| Crystal | Symmetry | System | observed | Method | Remark | Work function [eV] |
|---|---|---|---|---|---|---|
| TiPdSi2 | Pmn21 | (100) surface, 7.8 Å film | - | PBEsol | - | 4.49 |
| PtIrGe₂(010) surface | Pmc2₁, orthorhombic | d_slab = 12.6 Å | - | PBE | - | 4.73 |
| NbPS(001) surface | Immm, orthorhombic | d_slab = 18.0 Å | - | PBE | - | 5.09 |
| CuSnO₂ | P4mm, tetragonal | 2D sheet, 3-layer | - | PBE+U+D3 | - | 4.89 |
| WNbS₄ | - | neutral vacancy on the sulfur sublattice (next to 2 Nb and 1 W) in a sheet, supercell of 36 atoms | - | PBEsol | doubtful | 5.81 |
| AlNb₄Te₈(001) surface | F4̄3m, cubic | d_slab = 5.6 Å | - | revPBE | - | 4.67 |
| Cu(110) surface | - | d_slab = 8.7 Å | work function 4.48 eV (fcc, single crystal, (110) face, photoemission) | LDA | - | 4.71 |
| SnAg₃(100) surface | Pmmn, orthorhombic | d_slab = 9.5 Å | - | LDA | - | 4.83 |
| Co₂WHfSi₂(010) surface | Pmc2₁, orthorhombic | d_slab = 14.1 Å | - | AM05 | - | 3.45 |
| HfSeTe | P3m1, trigonal | 2D sheet, 5-layer | - | LDA | doubtful | 5.13 |
| AuCuSn2 | - | (10-10) film, about 7 Å thick | - | PBEsol | - | 4.27 |
| Nb | Im-3m | (110) surface, 9.4 Å film | work function 4.63 eV ((110) face) | PBE | - | 4.51 |
| GaAu(001) surface | Pnma, orthorhombic | d_slab = 6.3 Å | - | PBE | - | 4.05 |
| Mo4SSeTe6 | Pm | sheet, 2 layers | - | PBE+D3(BJ) | doubtful | 4.70 |
| Pr₂O₂Se(112̄0) surface | P3̄m1, trigonal | d_slab = 3.9 Å | - | PBEsol | - | 2.93 |
| Au₄MnSc(010) surface | C2/m, monoclinic | d_slab = 3.6 Å | - | PBE | - | 4.35 |